Calculated properties

We ran PBE on ordered MnSe$_{0.5}$Te$_{0.5}$ (P-6m2, #187) and found that its V/N is 21.1 A^3/atom.

When HfTi$_{3}$AlN$_{3}$ (P-6m2, #187) is calculated with rVV10, the V/N is 12.2 A^3/atom.

We ran PET-OMAD-S (machine-learned potential) on ordered Cd$_{0.5}$Zn$_{0.5}$O (P3m1, #156) (+2.4% equibiaxial strain in (0001)) and found that its V/N is 14.2 A^3/atom.

We ran PET-OMat-S+D3(BJ) (machine-learned potential) on In8TeSSe6 (R3m, no. 160) (-2% biaxial strain parallel to (0001)) and found that its V/N is 29.0 A^3/atom.

We ran LDA on AlInO$_{3}$ (R3c, #161) and found that its V/N is 10.0 A^3/atom.

We ran PBEsol on pyrophanite (MnTiO$_{3}$) (uniaxial strain ε = +2% along [0001]) and found that its V/N is 10.7 A^3/atom. When unstrained MnTiO3 (R-3) is measured, the volume is 10.89 Å³/atom (diffraction).

When Ag$_{3}$CuAu$_{2}$Sn$_{2}$ (Pm, #6) is calculated with PBEsol, the V/N is 17.6 A^3/atom.

We ran LAK on Ti$_{3}$GeO$_{8}$ (P2, #3) and found that its V/N is 10.2 A^3/atom.